Compound; Symmetry; System; experiment; Theory; Remark; Theoretical bandgap [eV]
Ba2InSe5Y; Cmc2_1, no. 36; +4.5% biaxial strain in the (001) plane; unstrained Ba2InSe5Y (Cmc21): band gap = 2.31 eV (powder, diffuse reflectance); DFT (PBEsol); -; 0.83
Ag2Al2Cu; Immm, no. 71; +1% biaxial strain in the (001) plane; -; r2SCAN meta-GGA; -; 0.00
Hf2W2CN3; P-6m2; -; -; LAK; -; 0.00
Sc2CaSnO6; R3; -; -; HSE06 hybrid DFT; -; 5.02
MoS2Se2W; Cm, no. 8; +3.6% shear strain between [010] and [001]; MoS2Se2W (alloy, P63/mmc): optical gap = 1.74 eV (nanostructure, UV-Vis absorbance); GFN1-xTB (tight binding); doubtful: it relaxed to a cell whose proportions differ from the given one's by over 8%; 1.31
PbSi5C6; P3m1; -; -; PBE0@PBE; -; 1.60
S3Sb2; -; sheet, on the lattice of Sb2Se3; -; DFT (PBE); -; 0.92
FeO4Ta; P2/c, no. 13; -; -; HSE06 hybrid DFT; -; 3.30
S2SnZn; P-6m2, no. 187; -; -; HSE06@PBE; -; 1.93
Al5GaN6; P31m, no. 157; -3% uniaxial strain along [0001]; -; DFT-LDA; -; 3.74
KLaO6Sn2; P4/mmm, no. 123; at 2.5 GPa; -; HSE06@PBE; -; 2.93
Ge4Si6W5; Cm, no. 8; +2% biaxial strain in the (001) plane, other dimensions held; -; r2SCAN meta-GGA; -; 0.00
CNa2Ni2S; P4mm, no. 99; +2% biaxial strain in the (001) plane; -; DFT (PBEsol); -; 0.00
BCo2; I4/mcm, no. 140; -; band gap = 0 eV (a metal, no gap); LDA (VWN); -; 0.00
MoS2Se6W3; P3m1, no. 156; +0.8% biaxial strain in the (0001) plane; -; HSE06@PBE; -; 0.94
Br2Fe; -; sheet; -; MS2; -; 0.00